[DFT (PBE)] Cd3ZnSeTe3 in R3m: mean electron effective mass = 0.05 m_e
[DFT (PBEsol)] CdHgTe2 in P3m1, #156, +1.5% biaxial (0001) strain at constant perpendicular cell length: mean distance to the nearest neighbour = 2.845 Å, shortest distance from Cd to its first shell of neighbours = 2.843 Å, longest distance from Cd to its first shell of neighbours = 2.845 Å
[DFT-LDA] TiSiC2 in P3m1, #156 (remark: doubtful: it includes the strain energy of another functional's geometry): formation energy = -0.11 eV/atom
[PBE+D3(BJ)] Ta2SSe3 in R3m, #160, +3% isotropic strain within the (0001) plane (remark: doubtful): density of states within about 0.4 eV of the Fermi level = 0.608 states/eV per atom
[DFT (PBE)] NaLiNi2O4 in C2/m, #12, -2% isotropic strain within the (001) plane: net magnetic moment = 0.25 μB/atom
[DFT (PBE)] WC in P63mc, #186, +2% isotropic strain within the (0001) plane: volume = 12.8 Å³/atom; vs expt.: unstrained WC (P-6m2): volume = 10.38 Å³/atom (300 K, diffraction)
[DFT (PBEsol)] WGe2SiO8 in Cmm2, #35 (remark: without LO-TO splitting): highest zone-center phonon frequency = 819 cm-1
[MACE-MPA-0 (machine-learned potential)] LiInTe2 in R3m: formation energy = -0.60 eV/atom
[DFT (PBEsol)] CdGeSi2O7 in C2, #5 (remark: doubtful): hole mass (harmonic mean over directions) = 2.422 m_e
[DFT (PBEsol)] Ru2PtNi in P3m1, #156, -0.5% isotropic strain within the (0001) plane: mean Fermi velocity = 3.176 10⁵ m/s, energy relative to the unstrained cell = 1.174 meV/atom, mean in-plane stress, positive in tension = -2.735 GPa
[PET-OMAD-S (machine-learned potential)] GeBi2S2Te2 in Imm2, at 1.5 GPa: volume = 27.8 Å³/atom
[PW91] TiO2 in P3121, #152, +3.6% isotropic strain within the (0001) plane: computed band gap = 3.12 eV; vs expt.: unstrained TiO2 (phase not stated): band gap = 3.1 eV (298 K)
[CHGNet 0.3.0 (machine-learned potential)] GaAl3N4 in P-43m, #215, at p = 8 GPa (remark: without LO-TO splitting): highest zone-center phonon frequency = 669 cm-1
[PBE+D3] Al3B5As8 in P3m1, #156: density of states within about 0.4 eV of the Fermi level = 0.325 states/eV per atom
[RPBE] RuSi2 in Fm-3m, on the lattice of CoSi2: computed band gap = 0.00 eV
[DFT (PBE)] MoCoSi in F-43m, #216: net magnetic moment = 0.00 μB/atom
[rev-vdW-DF2] SnGeSb4Te8, isolated sheet, uniaxial strain of +1% parallel to the shortest primitive vector: mean electron effective mass = 0.10 m_e
[rVV10] BiTeCl in P63mc, #186, ε_[0001] = +1.5%, uniaxial: hole mass (harmonic mean over directions) = 0.681 m_e, energy relative to the unstrained cell = 0.485 meV/atom, uniaxial stress, positive in tension = 0.302 GPa
[DFT (PBE)] Hf2VC3 in C2/m, #12, ε_[010] = -1%, uniaxial: lattice constant a = 13.88 Å, lattice constant b = 3.151 Å, lattice constant c = 6.380 Å, density = 10.86 g/cm³, mean distance to the nearest neighbour = 2.192 Å, shortest distance from V to its first shell of neighbours = 2.129 Å
[r2SCAN meta-GGA] YLaCo2Si2 in P4mm: density of states within about 0.2 eV of the Fermi level = 0.710 states/eV per atom
[DFT (PBEsol)] Pt2PdNiGe4 in Pm, #6, ε_[001] = -1.5%, uniaxial: volume = 15.3 Å³/atom
[PW91] W2S3Se, isolated sheet, uniaxial strain of +1.5% parallel to the shortest primitive vector (remark: doubtful): electron affinity = 3.64 eV
[DFT (PBE)] Ba2TaSnO6 in P4/mmm, #123: volume = 15.0 Å³/atom
[DFT-LDA] Pt3SSe5 in P3m1, #156, +3% isotropic strain within the (0001) plane: volume = 19.2 Å³/atom